First-principles data

Task: estimate the GGA-PBEsol result for C2Si3 (Imm2).
Answer: D(E) averaged from about 0.2 eV below to about 0.2 eV above EF 0.207 states/eV per atom

Q: What does GGA-PBE give for CdCrF4 (I4/mcm) ([110]–[001] shear strain: +3%)?
A: The maximum site-projected spin moment is 3.650 μB, the E_strain is 1.138 meV/atom and the shear stress component is 0.908 GPa.

Task: estimate the PET-OMat-S (machine-learned potential) result for Fe2AsBr (P-6m2).
Answer: formation enthalpy 0.06 eV atom⁻¹

Task: estimate the PET-OMat-S (machine-learned potential) result for YIn2GaN4 (Pmm2).
Answer: frequency of the lowest Γ-point optical mode (negative values denote imaginary frequencies) -189.0 cm-1

Task: estimate the r2SCAN meta-GGA result for CeRu2Si2 (I4/mmm).
Answer: cell volume per atom 16.9 Å³ per atom
Experiment gives it a volume of 17.15 Å³/atom (diffraction).

Q: What does rev-vdW-DF2 give for NiCu2Al (Cmmm)?
A: The D(E) averaged from about 0.2 eV below to about 0.2 eV above EF is 0.508 states/eV per atom and the average band velocity magnitude at EF is 4.780 10⁵ m/s.

Q: What does GGA-PBE give for a two-dimensional crystal of NbSnTe4?
A: The nearest-neighbor distance averaged over all atoms is 2.833 Å, the thickness d from the bottommost to the topmost atom is 3.535 Å, the unit-cell edge length a is 3.775 Å, the cell length b is 7.444 Å and the mean bond length between the Te site and its 3 nearest neighbours is 2.920 Å.

Task: estimate the rigid-ion Morse (force field) result for Ba2TiSnO6 (P4mm) ([110] axis strained uniaxially by -1.5%) (remark: doubtful).
Answer: E_strain 1.680 meV/atom and uniaxial stress σ (positive in tension) -2.710 GPa